Computed values

[DFT-HSE06] USr2N3Br (space group No. 14): calculated direct band gap = 2.52 eV
[DFT-HSE06] kyawthuite (BiSbO4): calculated direct band gap = 4.40 eV, calculated band gap with SOC = 4.07 eV, mass per unit volume = 8.26 g cm⁻³, formation energy with respect to competing phases = -68 meV per atom
[DFT-HSE06] PbBaO2 (space group No. 15): calculated direct band gap = 2.57 eV
[DFT-HSE06] Ti4K2O9 (space group No. 12): calculated direct band gap = 4.88 eV; vs measured: band gap 3.54 eV (optical absorption edge)
[DFT-HSE06] Zn2Ge2AsP3 (space group No. 42): calculated direct band gap = 0.85 eV
[DFT-HSE06] cubic V2ZrO7 (space group No. 205): calculated direct band gap = 4.18 eV, mass per unit volume = 2.89 g cm⁻³; vs measured: optical gap 2.05 eV (ceramic, 298 K, UV-vis absorption), density 3.0223 g/cm³ (cubic, ceramic, 300 K, XRD Rietveld refinement)
[DFT-HSE06] Mg5SrAs4 (space group No. 10): calculated direct band gap = 1.84 eV
[DFT-HSE06] Zn2RbAsTe (space group No. 62): calculated direct band gap = 1.44 eV, mass per unit volume = 5.15 g cm⁻³, formation energy with respect to competing phases = 33 meV per atom
[DFT-r2SCAN] W3Y2Cs2O13 (space group No. 194): calculated direct band gap = 3.52 eV
[DFT-HSE06] CrTlO3 (space group No. 62): calculated direct band gap = 1.60 eV
[DFT-PBE] OsCsO3N (space group No. 12): calculated direct band gap = 3.06 eV
[DFT-HSE06] Ti2K2O5 (space group No. 12): calculated direct band gap = 5.05 eV
[DFT-PBEsol] NaSbF6 (space group No. 149): calculated direct band gap = 5.20 eV
[HSE06+D3] TlLiSe (space group No. 62): calculated direct band gap = 1.70 eV, mass per unit volume = 7.50 g cm⁻³, formation energy with respect to competing phases = 34 meV per atom
[r²SCAN+rVV10] LiSbO3 (space group No. 161): calculated direct band gap = 2.95 eV
[DFT-HSE06] Zn2SrK2O4 (space group No. 12): calculated direct band gap = 3.56 eV